Simulation summary

According to r²SCAN, wurtzite AlN has a lattice thermal conductivity along a at 300 K by the Boltzmann equation in r2SCAN of 341.64 W/(m K), a lattice thermal conductivity along b at 300 K by the Boltzmann equation in r2SCAN of 341.64 W/(m K), a lattice thermal conductivity along c at 300 K by the Boltzmann equation in r2SCAN of 308.54 W/(m K), a free path beyond which half of the heat is carried at 300 K by the Boltzmann equation in r2SCAN of 261.9 nm, a mean lattice thermal conductivity with one isotope of each element at 300 K by the Boltzmann equation in r2SCAN of 330.93 W/(m K) and a share of the heat-carrying phonons' scattering that is by four-phonon collisions at 300 K by the Boltzmann equation in r2SCAN of 2.0 %. When it is measured, the thermal conductivity is 285 W/(m K) (295 K) and the thermal conductivity is 170 W/(m K) (manufacturer's data).
At the r2SCAN+rVV10 level, Mg2TeSe (space group R3m) shows a lattice thermal conductivity along a at 300 K by the Boltzmann equation in r2SCAN of 13.10 W/(m K), a lattice thermal conductivity along b at 300 K by the Boltzmann equation in r2SCAN of 13.10 W/(m K), a lattice thermal conductivity along c at 300 K by the Boltzmann equation in r2SCAN of 10.39 W/(m K), a free path beyond which half of the heat is carried at 300 K by the Boltzmann equation in r2SCAN of 83.0 nm, a mean lattice thermal conductivity with one isotope of each element at 300 K by the Boltzmann equation in r2SCAN of 12.92 W/(m K) and a share of the heat-carrying phonons' scattering that is by four-phonon collisions at 300 K by the Boltzmann equation in r2SCAN of 16.0 %.
According to r²SCAN, Al2C (space group P63/mmc) (remark: without scattering by electrons) has a lattice thermal conductivity along a at 300 K by the Boltzmann equation in r2SCAN of 37.02 W/(m K), a lattice thermal conductivity along b at 300 K by the Boltzmann equation in r2SCAN of 37.02 W/(m K), a lattice thermal conductivity along c at 300 K by the Boltzmann equation in r2SCAN of 44.32 W/(m K), a mean lattice thermal conductivity with one isotope of each element at 300 K by the Boltzmann equation in r2SCAN of 39.47 W/(m K) and a lattice thermal conductivity in its best direction at 300 K by the Boltzmann equation in r2SCAN of 44.32 W/(m K).
According to r²SCAN, ilmenite SnMgO3 has a lattice thermal conductivity along a at 300 K by the Boltzmann equation in r2SCAN of 14.05 W/(m K), a lattice thermal conductivity along b at 300 K by the Boltzmann equation in r2SCAN of 14.05 W/(m K), a lattice thermal conductivity along c at 300 K by the Boltzmann equation in r2SCAN of 13.12 W/(m K), a free path beyond which half of the heat is carried at 300 K by the Boltzmann equation in r2SCAN of 93.4 nm, a mean lattice thermal conductivity with one isotope of each element at 300 K by the Boltzmann equation in r2SCAN of 14.07 W/(m K) and a share of the heat-carrying phonons' scattering that is by four-phonon collisions at 300 K by the Boltzmann equation in r2SCAN of 3.5 %. In the lab, SnMgO3 (phase not stated) shows a thermal conductivity of 0.0761 W/(cm K) (317.3 K, bulk density 5.18 g/cm3, water absorption 0.26%) and a thermal conductivity of 0.0808 W/(cm K) (321.7 K, bulk density 5.18 g/cm3, water absorption 0.26%).
According to r²SCAN, chalcopyrite GaAgS2 (space group I-42d) has a lattice thermal conductivity along a at 300 K by the Boltzmann equation in r2SCAN of 1.07 W/(m K), a lattice thermal conductivity along b at 300 K by the Boltzmann equation in r2SCAN of 1.07 W/(m K), a lattice thermal conductivity along c at 300 K by the Boltzmann equation in r2SCAN of 0.94 W/(m K), a free path beyond which half of the heat is carried at 300 K by the Boltzmann equation in r2SCAN of 11.9 nm, a mean lattice thermal conductivity with one isotope of each element at 300 K by the Boltzmann equation in r2SCAN of 1.03 W/(m K) and a share of the heat-carrying phonons' scattering that is by four-phonon collisions at 300 K by the Boltzmann equation in r2SCAN of 32.6 %. When it is measured, the thermal conductivity is 1.5 W/(m K) (in the basal plane, 300 K) and the thermal conductivity is 1.4 W/(m K) (along c, 293 K).
At the r²SCAN level, Sr6CdHfB6O18 (space group R-3) shows a lattice thermal conductivity along a at 300 K by the Boltzmann equation in r2SCAN of 1.48 W/(m K), a lattice thermal conductivity along b at 300 K by the Boltzmann equation in r2SCAN of 1.48 W/(m K), a lattice thermal conductivity along c at 300 K by the Boltzmann equation in r2SCAN of 1.79 W/(m K), a free path beyond which half of the heat is carried at 300 K by the Boltzmann equation in r2SCAN of 18.4 nm, a mean lattice thermal conductivity with one isotope of each element at 300 K by the Boltzmann equation in r2SCAN of 1.59 W/(m K) and a share of the heat-carrying phonons' scattering that is by four-phonon collisions at 300 K by the Boltzmann equation in r2SCAN of 8.9 %.
At the r²SCAN level, BeHgSi2Sb4 (space group I-4) shows a lattice thermal conductivity along a at 300 K by the Boltzmann equation in r2SCAN of 8.07 W/(m K), a lattice thermal conductivity along b at 300 K by the Boltzmann equation in r2SCAN of 8.07 W/(m K), a lattice thermal conductivity along c at 300 K by the Boltzmann equation in r2SCAN of 5.90 W/(m K), a free path beyond which half of the heat is carried at 300 K by the Boltzmann equation in r2SCAN of 182.0 nm, a mean lattice thermal conductivity with one isotope of each element at 300 K by the Boltzmann equation in r2SCAN of 7.47 W/(m K) and a share of the heat-carrying phonons' scattering that is by four-phonon collisions at 300 K by the Boltzmann equation in r2SCAN of 13.2 %.
According to r²SCAN, chalcopyrite CuBSe2 (space group I-42d) has a lattice thermal conductivity along a at 300 K by the Boltzmann equation in r2SCAN of 6.92 W/(m K), a lattice thermal conductivity along b at 300 K by the Boltzmann equation in r2SCAN of 6.92 W/(m K), a lattice thermal conductivity along c at 300 K by the Boltzmann equation in r2SCAN of 7.97 W/(m K), a free path beyond which half of the heat is carried at 300 K by the Boltzmann equation in r2SCAN of 103.5 nm, a mean lattice thermal conductivity with one isotope of each element at 300 K by the Boltzmann equation in r2SCAN of 7.53 W/(m K) and a share of the heat-carrying phonons' scattering that is by four-phonon collisions at 300 K by the Boltzmann equation in r2SCAN of 6.6 %.
According to r²SCAN, Sn3Os2 (space group Pbcn) has a lattice thermal conductivity along a at 300 K by the Boltzmann equation in r2SCAN of 2.03 W/(m K), a lattice thermal conductivity along b at 300 K by the Boltzmann equation in r2SCAN of 1.86 W/(m K), a lattice thermal conductivity along c at 300 K by the Boltzmann equation in r2SCAN of 2.26 W/(m K), a free path beyond which half of the heat is carried at 300 K by the Boltzmann equation in r2SCAN of 44.2 nm, a mean lattice thermal conductivity with one isotope of each element at 300 K by the Boltzmann equation in r2SCAN of 2.08 W/(m K) and a share of the heat-carrying phonons' scattering that is by four-phonon collisions at 300 K by the Boltzmann equation in r2SCAN of 6.3 %.
At the r²SCAN level, wurtzite-stannite CdCu2GeS4 (space group Pmn21) shows a lattice thermal conductivity along a at 300 K by the Boltzmann equation in r2SCAN of 4.86 W/(m K), a lattice thermal conductivity along b at 300 K by the Boltzmann equation in r2SCAN of 3.77 W/(m K), a lattice thermal conductivity along c at 300 K by the Boltzmann equation in r2SCAN of 4.74 W/(m K), a free path beyond which half of the heat is carried at 300 K by the Boltzmann equation in r2SCAN of 146.7 nm, a mean lattice thermal conductivity with one isotope of each element at 300 K by the Boltzmann equation in r2SCAN of 4.52 W/(m K) and a share of the heat-carrying phonons' scattering that is by four-phonon collisions at 300 K by the Boltzmann equation in r2SCAN of 15.6 %.
At the r2SCAN+rVV10 level, Y3InSe6 (space group Cmc21) shows a lattice thermal conductivity along a at 300 K by the Boltzmann equation in r2SCAN of 2.24 W/(m K), a lattice thermal conductivity along b at 300 K by the Boltzmann equation in r2SCAN of 1.68 W/(m K), a lattice thermal conductivity along c at 300 K by the Boltzmann equation in r2SCAN of 2.50 W/(m K), a free path beyond which half of the heat is carried at 300 K by the Boltzmann equation in r2SCAN of 45.6 nm, a mean lattice thermal conductivity with one isotope of each element at 300 K by the Boltzmann equation in r2SCAN of 2.16 W/(m K) and a share of the heat-carrying phonons' scattering that is by four-phonon collisions at 300 K by the Boltzmann equation in r2SCAN of 4.8 %.
According to r²SCAN, β-TaLi3O4 has a lattice thermal conductivity along a at 300 K by the Boltzmann equation in r2SCAN of 2.88 W/(m K), a lattice thermal conductivity along b at 300 K by the Boltzmann equation in r2SCAN of 2.89 W/(m K), a lattice thermal conductivity along c at 300 K by the Boltzmann equation in r2SCAN of 3.07 W/(m K), a free path beyond which half of the heat is carried at 300 K by the Boltzmann equation in r2SCAN of 28.3 nm, a mean lattice thermal conductivity with one isotope of each element at 300 K by the Boltzmann equation in r2SCAN of 2.96 W/(m K) and a share of the heat-carrying phonons' scattering that is by four-phonon collisions at 300 K by the Boltzmann equation in r2SCAN of 7.0 %.
At the r²SCAN level, InZn3CuS5 (space group P1) shows a lattice thermal conductivity along a at 300 K by the Boltzmann equation in r2SCAN of 12.93 W/(m K), a lattice thermal conductivity along b at 300 K by the Boltzmann equation in r2SCAN of 11.72 W/(m K), a lattice thermal conductivity along c at 300 K by the Boltzmann equation in r2SCAN of 11.21 W/(m K), a free path beyond which half of the heat is carried at 300 K by the Boltzmann equation in r2SCAN of 274.6 nm, a mean lattice thermal conductivity with one isotope of each element at 300 K by the Boltzmann equation in r2SCAN of 12.08 W/(m K) and a share of the heat-carrying phonons' scattering that is by four-phonon collisions at 300 K by the Boltzmann equation in r2SCAN of 16.0 %.
At the r²SCAN level, V2SrO6 (space group Pnma) shows a lattice thermal conductivity along a at 300 K by the Boltzmann equation in r2SCAN of 2.30 W/(m K), a lattice thermal conductivity along b at 300 K by the Boltzmann equation in r2SCAN of 6.58 W/(m K), a lattice thermal conductivity along c at 300 K by the Boltzmann equation in r2SCAN of 1.75 W/(m K), a free path beyond which half of the heat is carried at 300 K by the Boltzmann equation in r2SCAN of 12.2 nm, a mean lattice thermal conductivity with one isotope of each element at 300 K by the Boltzmann equation in r2SCAN of 3.56 W/(m K) and a share of the heat-carrying phonons' scattering that is by four-phonon collisions at 300 K by the Boltzmann equation in r2SCAN of 6.3 %.
According to r²SCAN, PbBe2SiAs4 (space group I-4) (remark: without scattering by electrons) has a lattice thermal conductivity along a at 300 K by the Boltzmann equation in r2SCAN of 24.00 W/(m K), a lattice thermal conductivity along b at 300 K by the Boltzmann equation in r2SCAN of 24.00 W/(m K), a lattice thermal conductivity along c at 300 K by the Boltzmann equation in r2SCAN of 19.61 W/(m K), a mean lattice thermal conductivity with one isotope of each element at 300 K by the Boltzmann equation in r2SCAN of 22.64 W/(m K) and a lattice thermal conductivity in its best direction at 300 K by the Boltzmann equation in r2SCAN of 24.00 W/(m K).
At the r²SCAN level, Mg4Se3S (space group R3m) shows a lattice thermal conductivity along a at 300 K by the Boltzmann equation in r2SCAN of 19.09 W/(m K), a lattice thermal conductivity along b at 300 K by the Boltzmann equation in r2SCAN of 19.09 W/(m K), a lattice thermal conductivity along c at 300 K by the Boltzmann equation in r2SCAN of 12.88 W/(m K), a free path beyond which half of the heat is carried at 300 K by the Boltzmann equation in r2SCAN of 78.1 nm, a mean lattice thermal conductivity with one isotope of each element at 300 K by the Boltzmann equation in r2SCAN of 18.29 W/(m K) and a share of the heat-carrying phonons' scattering that is by four-phonon collisions at 300 K by the Boltzmann equation in r2SCAN of 13.2 %.